Calculated properties

With DFT (LDA), we obtain for Ni1 Si4 Ti2 Zr1 in Pm, no. 6 a N(E) within ~0.4 eV of E_F of 0.592 states/eV per atom. With SevenNet-l3i5 (machine-learned potential), we obtain for Mo1 Pd1 Pt1 in Cmmm, no. 65 (1 + 1 superlattice) a volume of 15.4 Å3/atom. With DFT (r2SCAN), we obtain for Ge4 Hf1 Ta4 Ti1 Zr2 in P4mm, no. 99 (2 + 2 superlattice) a volume of 18.2 Å3/atom. Calculations on Au1 C1 O3 in R-3c, no. 167 with DFT (PBEsol) yield a volume of 11.6 Å3/atom. With PBEsol+DMFT, we obtain for Ge1 Si1 Ta1 V2 Zr1 in P4mm, no. 99 (1 + 1 superlattice) a long-time d-shell moment in the paramagnet (maximum over sites) of 0.146 Bohr magnetons, an instantaneous d-shell moment (maximum over sites) of 1.821 Bohr magnetons and a quasiparticle mass renormalization of 1.128. Measurements on B4 Hf1 Zr1 (alloy, P6/mmm) find a Young's modulus of 528.2 GPa (98% dense, micro-indentation). Calculations on B4 Hf1 Zr1 in P6/mmm, no. 191 (2 + 2 superlattice) with PET-OMat-S (machine-learned potential) yield a Hill shear modulus of 231.5 GPa, a Young's modulus E in the Hill approximation of 521.9 GPa, an elastic modulus C11 of 553.6 GPa, an elastic modulus C12 of 37.78 GPa, an elastic modulus C13 of 124.1 GPa and an elastic modulus C33 of 424.0 GPa. Calculations on Cu2 O4 Sc1 Tl1 in P-6m2, no. 187 (2 + 2 superlattice) with DFT (r2SCAN) yield a volume of 14.0 Å3/atom. Calculations on USb2O6 in C2/m with r2SCAN+D3(BJ) yield an average distance d_avg from Sb to the 4 nearest atoms of 2.085 Å. With PET-OMat-S (machine-learned potential), we obtain for Au1 Cd1 Y1 in P4/mmm, no. 123 an elastic modulus C44 of 21.80 GPa, a maximum zone-centre phonon frequency ω_max of the modelled cell of 174.9 cm⁻¹, a Poisson's ratio (Voigt–Reuss–Hill average) of 0.362, a v_L (polycrystal) of 3.262 km/s, a polycrystalline transverse sound velocity of 1.516 km/s and a Debye temperature from elastic wave velocities of 179.2 K. With WC, we obtain for Fe1 Ir1 Ti2 in Fm-3m, no. 225 a net magnetization of 0.19 μB per atom. With BEEF-vdW, we obtain for Pb3 S1 Se1 Sn3 Te4 in P1, no. 1 (2 + 2 superlattice) a theoretical E_gap of 0.35 eV. Calculations on Co2 Os3 Ru3 Sc4 in R-3m, no. 166 (1 + 1 superlattice) with BEEF-vdW (remark: doubtful: it includes the strain energy of another functional's geometry) yield an enthalpy of formation of -0.35 eV/atom. With BEEF-vdW, we obtain for Al1 Cu2 Ga1 S4 in I-4, no. 82 (1 + 1 superlattice) an energy at which optical absorption first reaches 10 per micrometre of 2.243 eV, a power reflection coefficient at 589 nm of 27.68 %, a refractive index n (λ = 589 nm) of 3.199, an extinction coefficient k at 589 nm of 0.248, a refractive index n (λ = 193 nm) of 2.502 and an extinction coefficient k at 193 nm of 1.565. Calculations on a nanosheet of Ga1 In1 Se2 (two layers, parallel, Se over Ga) with SCAN (remark: doubtful) yield an electron affinity (EA) of 4.19 eV. Calculations on Gd2VAsO8 in Pmma (2 + 2 superlattice) with DFT (r2SCAN) yield a volume of 13.7 Å3/atom. Calculations on Ba2 O6 Pb1 Sn1 in P4/mmm, no. 123 (2 + 2 superlattice) with DFT (r2SCAN) yield an enthalpy of formation of -2.17 eV/atom. When Fe2 Si1 V1 (Fm-3m) is measured, the volume is 11.15 Å³/atom (diffraction). With DFT (PBEsol), we obtain for Fe2 Si1 V1 in F-43m, no. 216 (remark: doubtful) a volume of 11.3 Å3/atom. With PET-OMat-S (machine-learned potential), we obtain for C2 Cr1 Mo1 Nb1 Ta1 in P3m1, no. 156 (1 + 1 superlattice) an enthalpy of formation of -0.30 eV/atom. As measured, Fe2C (ε) has a saturation moment per atom of 1.15 μB. Calculations on eta carbide (Fe2C) with DFT (PBEsol) yield a net magnetization of 0.99 μB per atom. With EV93, we obtain for Al2 In1 N1 P2 in P3m1, no. 156 a CBM effective mass of 0.14 mₑ. With DFT (LDA), we obtain for a nanosheet of Cl2 Fe1 (two layers, parallel, Cl over Fe) a theoretical E_gap of 0.00 eV. With DFT (PBEsol), we obtain for LaCoPt in Imma a net magnetization of 0.15 μB per atom. Calculations on PdB in Pnma with DFT (PBEsol) yield a theoretical E_gap of 0.00 eV. With optB88-vdW, we obtain for Cd1 Hg1 Mg4 S2 Se1 Te3 in Cm, no. 8 (2 + 2 superlattice) (remark: doubtful: it includes the strain energy of another functional's geometry) an enthalpy of formation of -0.95 eV/atom.